DFT results

formula, symmetry, case, method, volume per atom [Å^3/atom], lab value
1T-RhTe2, P-3m1, -, PBE, 25, RhTe2 (Pa-3): volume 22.27 Å³/atom (diffraction)
rhombohedral Zr3N, "R-3c, No. 167", -2.25% equibiaxial strain in (0001), PBEsol, 17, -
WMoN2, Imm2, +2% uniaxial strain along [100], PET-OMAD-S (machine-learned potential), 10, -
CuIn2SnO6, P-6m2, -, PBE, 13, -